1. tetragonal Sc$_3$Pd$_2$Au (space group P4/mmm): MACE-MPA-0 (machine-learned potential) bulk modulus K 92 GPa
2. Ag2SnSeTe2 (space group Cmc21): DFT (r2SCAN) ΔE$_f$ -0.19 eV atom⁻¹
3. cubic Gd$_3$GaO (space group Pm-3m): DFT (r2SCAN) (remark: not the ground state) bulk modulus K 79 GPa
4. tetragonal AuInSn (space group P4/nmm): hybrid DFT (HSE06) volume 23.1 Å3/atom
5. cubic TaRuAs (space group F-43m): DFT (r2SCAN) crystallographic density D$_x$ 11.31 g/cm^3, average nearest-neighbor distance ⟨d$_{NN}$⟩ 2.572 Å, unit cell dimension a 5.940 Å, average Ta-site bond length (4 nearest neighbors) 2.572 Å
6. tetragonal Na$_2$Ca$_2$PAs (space group P4mm): DFT (r2SCAN) (remark: doubtful) hole effective mass m$_h$* harmonically averaged over directions 2.874 m0
7. Pd5ZnAs (space group P4/mmm), on the lattice of Pd5ZnP: DFT-PBEsol lowest q = 0 optical phonon frequency ν$_{opt}$ (minus sign if imaginary) 98.05 cm-1
8. tetragonal LaNi$_2$As$_2$ (space group I4/mmm), -0.75% biaxial strain parallel to (001): PET-MAD-S 1.6 (machine-learned potential) lowest q = 0 optical phonon frequency ν$_{opt}$ (minus sign if imaginary) 37.14 cm-1
9. InGa2B2Sb5 (space group R3m): WC average DOS within approximately ±0.2 eV of the Fermi level 0.087 states/eV per atom
10. 3R-GaSe: GLLB-SC theoretical minimum direct energy gap 1.829 eV [observed: band gap 2.1 eV (Photoluminescence)]
11. tetragonal MgYPd$_2$ (space group P4/mmm): hybrid DFT (HSE06) ΔE$_f$ -0.93 eV atom⁻¹
12. monoclinic Sr$_6$Bi$_3$I$_2$Br (space group C2/m): r²SCAN+D3(BJ)-ATM direction-averaged optical dielectric constant 6.243, zero-frequency electronic refractive index (directional average) 2.499
13. TaRuBi (space group F-43m): r²SCAN+rVV10 ΔE$_f$ -0.05 eV atom⁻¹
14. tetragonal BeCdGe$_2$As$_4$ (space group I-4), -2% [001] uniaxial strain: hybrid DFT (HSE06) theoretical electronic band gap 1.05 eV
15. tetragonal CaF$_2$ (space group P4$_2$/mnm): DFT-PBEsol lowest q = 0 optical phonon frequency ν$_{opt}$ (minus sign if imaginary) 41.55 cm-1, directionally averaged lattice thermal conductivity κ$_L$ at 300 K 8.103 W/m·K, lattice contribution to the thermal conductivity normal to the c axis at 300 K 6.748 W/m·K, c-axis lattice thermal conductivity at 300 K 10.81 W/m·K, direction-averaged lattice contribution to the thermal conductivity at 300 K with every element isotopically pure 8.130 W/m·K [observed: CaF2 (Fm-3m): thermal conductivity 9.2 W/(m K) (295 K); CaF2 (fluorite, Fm-3m): thermal conductivity 10 W/(m K) (273 K), thermal conductivity 9.71 W/(m K)]
16. CaCdYZn (space group P4mm): hybrid DFT (HSE06) average DOS within approximately ±0.2 eV of the Fermi level 0.528 states/eV per atom, average band velocity magnitude at E$_F$ 5.659 10⁵ m/s